Within HSE06@PBE, Ge2SeTe (R-3m) is found to have a theoretical minimum direct energy gap of 0.615 eV.

Within DFT-LDA, GeSi7 (Cm) (1 GPa) is found to have a theoretical minimum direct energy gap of 0.839 eV.

WSeTe (P-6m2) was studied in HSE06@PBE, where its theoretical minimum direct energy gap equals 1.243 eV.

Within HSE06 hybrid DFT, a freestanding sheet of bismuth selenide (both in-plane lattice constants changed by +3%) is found to have a theoretical minimum direct energy gap of 1.653 eV.

GeSiN2O (Cm) was studied in RPBE, where its theoretical minimum direct energy gap equals 3.723 eV.

Within vdW-DF-cx, hafnium silicate (P21/c) is found to have a theoretical minimum direct energy gap of 3.067 eV.

Within GW (G₀W₀@PBE), bismuth oxyselenide (I4/mmm) (-2.4% [001] uniaxial strain, lateral dimensions fixed) is found to have a theoretical minimum direct energy gap of 2.104 eV.

Within HSE06@PBE, MgNaBO3 (C2/c) (-1% uniaxial deformation along [100]) is found to have a theoretical minimum direct energy gap of 5.405 eV.

Experimentally, Al0.75Ga0.25N (alloy, wurtzite, P63mc) has a band gap of 5.25 eV (film, 300 K, deep-UV photoluminescence). GaAl3N4 (Pm-3m) (9 GPa) was studied in GW (G₀W₀@PBE), where its theoretical minimum direct energy gap equals 3.844 eV.

MoWO4 (P-6m2) was studied in HSE06@PBE, where its theoretical minimum direct energy gap equals 2.053 eV.

SbP4TaO10 (Pc) (-1.5% equibiaxial strain in (010)) was studied in HSE06+D3(BJ), where its theoretical minimum direct energy gap equals 2.566 eV.

Al3PAsSb (P3m1) was studied in DFT (PBEsol), where its theoretical minimum direct energy gap equals 0.518 eV.

In3Ga2AlP6 (P3m1) was studied in TPSS, where its theoretical minimum direct energy gap equals 0.881 eV.

Mo2S3Se (P3m1) (-3% equibiaxial strain in (0001)) was studied in PBE0@PBE, where its theoretical minimum direct energy gap equals 2.918 eV.

Within DFT (PBE), NbBiSr4O8 (C2/m) is found to have a theoretical minimum direct energy gap of 1.202 eV.

B2NP (P-6m2) (4.5 GPa) was studied in HSE06@PBE, where its theoretical minimum direct energy gap equals 0.638 eV.

MgSrS2 (P4/mmm) (using the SrMgSe2 cell parameters) was studied in r2SCAN meta-GGA, where its theoretical minimum direct energy gap equals 1.798 eV.

Within GW (G₀W₀@PBEsol), Ga2Al2PAs3 (P-4m2) is found to have a theoretical minimum direct energy gap of 1.758 eV.

W4S3Se5 (P3m1) (+2.25% uniaxial deformation along [0001]) was studied in AM05, where its theoretical minimum direct energy gap equals 0.970 eV.

HZO (R-3m) was studied in r2SCAN meta-GGA, where its theoretical minimum direct energy gap equals 4.211 eV.

spinel Sc2ZnO4 was studied in optB88-vdW, where its theoretical minimum direct energy gap equals 3.217 eV.

PtZrSi (F-43m) (using the TiPtSi cell parameters) was studied in GW (G₀W₀@PBE), where its theoretical minimum direct energy gap equals 2.616 eV.

Measurements on unstrained Si (phase not stated) find a smallest direct gap of 3.4 eV (4.2 K, at Γ point). Within PBE0, hexagonal diamond Si (P63/mmc) (+1% uniaxial strain along [1-100]) is found to have a theoretical minimum direct energy gap of 2.351 eV.

Within HSE06@PBE, a sheet of SnMgO2 (+1% biaxial strain in its plane) is found to have a theoretical minimum direct energy gap of 3.272 eV.

When unstrained InP (F-43m) is measured, the band gap is 1.34 eV (298 K). Within PBE0, zincblende indium phosphide (F-43m) (-1.5% uniaxial deformation along [110]) is found to have a theoretical minimum direct energy gap of 1.959 eV.

cesium hexabromoselenate (Fm-3m) (+2.4% uniaxial deformation along [111]) was studied in HSE06@PBE, where its theoretical minimum direct energy gap equals 3.118 eV.

Within PBE0@PBE, MoWO6 (Pm) (+1% equibiaxial strain in (001)) is found to have a theoretical minimum direct energy gap of 4.735 eV.

In the lab, unstrained TiO2 (anatase, I41/amd) shows a smallest direct gap of 3.98 eV (experiment quoted from earlier work). Within DFT (PBEsol), anatase titanium dioxide (+1% [110] uniaxial strain, lateral dimensions fixed) is found to have a theoretical minimum direct energy gap of 2.336 eV.

Within rev-vdW-DF2, ScBN2 (Cm) (12 GPa) is found to have a theoretical minimum direct energy gap of 0.396 eV.

Within PBE0, AlGaCu2O4 (P-3m1) (+0.5% uniaxial deformation along [11-20]) is found to have a theoretical minimum direct energy gap of 4.639 eV.

CuSbTe2O8 (Pm) (using the CuSbSe2O8 cell parameters) was studied in HSE06 hybrid DFT (remark: doubtful: the step to a band edge, which was taken from another method's bands, may not hold here), where its theoretical minimum direct energy gap equals 1.001 eV.

Cd2TeSe (P-4m2) (-3.6% equibiaxial strain in (110)) was studied in HSE06@PBE, where its theoretical minimum direct energy gap equals 1.088 eV.